DFT results

CsHoCdTe3 (Cmcm), F on Te's site, site 8f at 0 0.38 0.54; DFT-HSE06 (remark: further charges may be stable; 4f levels left out); (-1/+1) CTL above the VBM: 1.41 eV; (-1/+1) CTL below the CBM: 0.78 eV
O₃Sc₂ (#206), Sbᵢ diffusion, bixbyite, net charge +5; DFT-HSE06 (remark: r2SCAN's barrier changed by +0.54 eV from the smaller supercell to the larger, so it may not be converged in the cell's size); E_mig for 3D diffusion: 3.07 eV
Bi₂OS₂ (#129), Hᵢ, in the growth that favours it most; r²SCAN+rVV10 with HSE06 band edges; formation energy (charge +1, Fermi level at VBM): -0.07 eV; formation energy (charge 0, Fermi level at VBM): 1.21 eV; formation energy (charge -1, Fermi level at VBM): 3.16 eV
Mo₂O₈Zr (001) (#12), top layer O, then Mo; r²SCAN+rVV10; E_surf: 0.3 J/m2
GePdSc (#189), dilute Te dopant; DFT-r2SCAN (remark: it replaces Ge); heat of solution ΔH_sol at the solubility limit: 0.65 eV; relaxation volume ΔV_rel: 9.1 Å³ per solute atom
As₂Cd (100) (#98), top layer a half layer of Cd, then As, from the bulk band edges; r²SCAN+rVV10; CBM depth below vacuum: 3.9 eV
Ca₃I₈Mg (#166); r²SCAN+rVV10; cell volume per atom: 39 Å3/atom
SrV0.75Ge0.25O3 (Pm-3m), random alloy; r²SCAN+U; cell volume per atom: 11 Å3/atom
AgGaO₄Zn₂ (#121), Ni_Zn; DFT-HSE06; (0/+1) CTL above the VBM: 0.25 eV; (0/+1) CTL below the CBM: 1.39 eV
MoFe2 Laves phase (P63/mmc), (10-11) surface, ending in half a plane of Fe over 2 Fe; DFT-r2SCAN; direction-averaged surface stress (tensile positive): 3.1 N/m
LiNb3O8 (P21/c), (10-1) surface, ending in 4 O over Nb, from the bulk band edges; DFT-HSE06; E_vac − E_VBM: 9.1 eV
ordered Mg₀.₂₅Hg₀.₇₅Te (#215), Mg_Hg, in the growth that favours it most; r²SCAN+rVV10 with HSE06 band edges; formation energy with the Fermi level at midgap: 0.03 eV
ScZn₂ (101̄0) (#194), top layer Sc₂Zn, then 2 Zn; DFT-r2SCAN; E_surf: 1.4 J/m2
AgMgInSe3 (Cm), (010) surface, ending in AgMgInSe3 over AgMgInSe3, from the bulk band edges; DFT-HSE06; CBM depth below vacuum: 4.6 eV
ordered MoSe₀.₅S₁.₅ (#187); r²SCAN+rVV10; nearest-neighbour Mo–S distance: 2.41 angstrom; nearest-neighbour Mo–Se distance: 2.51 angstrom
Al₂Ba (#227), neutral v_Ba, Ba-rich; DFT-r2SCAN; formation enthalpy: 2.1 eV
Bi3SbTe6 (P21/m); r²SCAN+rVV10; nearest-neighbour Sb–Te distance: 2.84 angstrom; nearest-neighbour Bi–Te distance: 2.93 angstrom
EuSi₂ (001) (#141), top layer a half layer of Si, then a half layer of Si and Eu; DFT-r2SCAN; work function Φ: 4.7 eV
Ba₃IrO₉Ru₂ (101̄1) (#166), top layer a half layer of BaO, then Ba; DFT-r2SCAN; local magnetic moment of the topmost Ru atoms: 1.02 μB
Ag₂BGaSe₄ (101) (#82), top layer Se, then Ga, from the bulk band edges; DFT-r2SCAN; CBM depth below vacuum: 4.3 eV
MgMnRh4Ga2 (P4/mmm), (001) surface, ending in half a plane of MgGa over 2 Rh; DFT-r2SCAN; work function Φ: 3.6 eV
α-SeSn (011) (#62), top layer Sn, then Se, from the bulk band edges; DFT-HSE06; CBM depth below vacuum: 3.8 eV [measured: SeSn (orthorhombic (GeS-type, Pnma)): electron affinity = 4.03 eV ((100) face, photoemission plus optical absorption)]
BaBi₂S₄ (130) (#63), top layer BaS, then 2 S; r²SCAN+rVV10; direction-averaged surface stress (tensile positive): 0.1 N/m
theta-NTa (#187), dilute Mg_Ta; DFT-r2SCAN (remark: with a chemical potential of -1.59 eV for the replaced atom); impurity solution energy relative to its pure element: 0.93 eV